DFT results

compound & space group & system & theory & remark & volume [Å3/atom] & experiment \\
\hline
Fe$_{2}$CoNi intermetallic & R3m & - & DFT (PBE) & - & 11 & - \\
In$_{2}$Ga$_{3}$Sb$_{5}$ (indium gallium antimonide) & R3m & - & SevenNet-l3i5 (machine-learned potential) & - & 33 & - \\
Al3 As1 Ga3 P5 & P1 & 1.5 GPa & DFT (PBE) & - & 21 & - \\
A15 Ti$_{3}$Ir & - & -2% isotropic strain within the (111) plane & r2SCAN meta-GGA & - & 15 & unstrained Ti3Ir (Pm-3n): volume 15.71 Å³/atom (diffraction) \\
β-Fe$_{2}$PO$_{5}$ & - & uniaxial strain ε = +1.6% along [001] & DFT (PBEsol) & - & 11 & unstrained Fe2PO5 (I41/amd): volume 11.08 Å³/atom (293 K, diffraction) \\
Ba$_{2}$SrTi$_{3}$O$_{9}$ (barium strontium titanium oxide) & Cmmm & 20 GPa & rigid-ion Morse (force field) & - & 11 & - \\
Ge3Si & C2/m & - & DFT (PBEsol) & - & 22 & - \\
Ta2VC3 & Immm & -1.5% biaxial strain in the (100) plane & DFT-LDA & - & 10 & - \\
Ba$_{2}$PbHfO$_{6}$ (barium lead hafnium oxide) & Fm$\bar{3}$m & - & DFT (PBEsol) & - & 15 & - \\
Ag2 Ge1 Pb1 S4 & Ama2 & - & DFT (PBEsol) & - & 24 & - \\
TiO$_{2}$ (titanium oxide) & Fd$\bar{3}$m & +1.5% isotropic strain within the (001) plane & rigid-ion Morse (force field) & - & 23 & unstrained TiO2 (P42/mnm): volume 10.39 Å³/atom (300 K, diffraction) \\
Li2H & P-3m1 & - & SevenNet-0 (machine-learned potential) & - & 12 & - \\
WMo$_{7}$ intermetallic & P2/m & - & PET-MAD-S 1.6 (machine-learned potential) & - & 16 & - \\
Zr3N2O3 & Cmc21 & - & DFT (PBE) & - & 14 & - \\
LaRu$_{2}$P$_{2}$ (lanthanum ruthenium phosphide) & I4/mmm & - & LAK & - & 18 & - \\
h-BN & - & - & r²SCAN+rVV10 & - & 9 & volume 9.04 Å³/atom (diffraction) \\
α-CsPbI3 & Pm-3m & - & vdW-DF2 & - & 55 & CsPbI3 (Pnma): volume 44.51 Å³/atom (295 K, diffraction) \\
Pt3NiGeSi3 & Pm & - & MACE-MPA-0 (machine-learned potential) & - & 15 & - \\
4H-Cu & P63/mmc & - & MEAM (force field) & - & 12 & Cu (Fm-3m): volume 11.81 Å³/atom (diffraction) \\
Ge1 Si2 Sn1 & P31m & - & DFT (PBEsol) & - & 24 & - \\
Hf$_{2}$ZrTiSi$_{4}$ (hafnium zirconium titanium silicide) & Pmm2 & - & DFT (PBEsol) & - & 17 & - \\
Ge2 S1 Sb2 Te4 & Cm & - & DFT (PBEsol) & - & 29 & - \\
fluorite-type SnO$_{2}$ & - & - & DFT (PBE) & - & 11 & SnO2 (P42/mnm): volume 11.92 Å³/atom (diffraction) \\
wurtzite CdS & - & - & MACE-MPA-0 (machine-learned potential) & - & 26 & volume 25.12 Å³/atom (diffraction) \\
Mn$_{6}$OsPtN$_{2}$ (manganese osmium platinum nitride) & P4/mmm & - & DFT (PBE) & doubtful & 12 & - \\
O5 Sb1 Ta1 & I4mm & - & SevenNet-l3i5 (machine-learned potential) & - & 19 & - \\
fluorite CdF$_{2}$ & - & -1% isotropic strain within the (111) plane & DFT (PBE) & - & 14 & unstrained CdF2 (Fm-3m): volume 13.03 Å³/atom (diffraction) \\
MoRe intermetallic & R$\bar{3}$m & - & SevenNet-l3i5 (machine-learned potential) & - & 16 & - \\
C1 Na2 Se1 Zn2 & P4mm & uniaxial strain ε = -1.2% along [001] & PET-OMat-S (machine-learned potential) & - & 18 & - \\
HgZrN2 & R-3m & - & vdW-DF-cx & - & 13 & - \\
CoNi3Cu2Sn2 & Pm & +1.6% biaxial strain in the (010) plane & MACE-MPA-0 (machine-learned potential) & - & 14 & - \\
Ge1 O3 Sn1 & Amm2 & - & AM05 & - & 14 & - \\